perovskite NaOsO3: theory against experiment

Band gap
- calculated, vdW-DF-cx: 0.00 eV
- calculated, BEEF-vdW: 0.28 eV
- calculated, DFT-PBEsol: 0.00 eV
- calculated, r²SCAN+D3: 0.59 eV
- calculated, revPBE+D3: 0.14 eV
- calculated, HSE06+D3: 1.71 eV
- calculated, DFT-PBE: 0.13 eV
- calculated, rVV10: 0.16 eV
- calculated, DFT-HSE06: 1.69 eV
- calculated, DFT-r2SCAN: 0.59 eV
- calculated, DFT (LDA): 0.00 eV
- calculated, PBE0: 2.49 eV
- calculated, MS2: 0.32 eV
- calculated, r²SCAN0: 2.90 eV
- experiment: 0.1 eV (extrapolated to 0 K, by optical conductivity)

Néel temperature
- calculated, DFT-r2SCAN: 686 K
- calculated, r²SCAN linear response, Monte Carlo: 684 K
- experiment: 410 K

Debye temperature
- calculated, DFT-r2SCAN: 525 K
- calculated, MACE-MPA-0 (machine-learned potential): 444 K
- calculated, DFT-PBEsol: 502.8 K
- experiment: 462 K (from the low-temperature heat capacity, on a compressed powder)
- experiment: 462.4 K (powder, calorimetric, relaxation calorimetry)

Bulk modulus
- calculated, DFT-r2SCAN: 167 GPa
- calculated, rev-vdW-DF2: 159 GPa
- calculated, DFT (LDA): 170 GPa
- calculated, DFT-PBEsol: 152.6 GPa
- calculated, vdW-DF3-opt2: 161 GPa
- calculated, HSE06+D3: 178 GPa
- calculated, DFT-HSE06: 171 GPa
- calculated, RPBE: 145 GPa
- calculated, BLYP: 145 GPa
- calculated, rVV10: 154 GPa
- calculated, AM05: 159 GPa
- calculated, LAK: 172 GPa
- calculated, PBE0: 171 GPa
- calculated, PET-OMat, Reuss's bound at 300 K, on a structure that the potential relaxed and DFT didn't: 144 GPa
- experiment: 152 GPa (orthorhombic perovskite, synchrotron XRD compression to 41 GPa)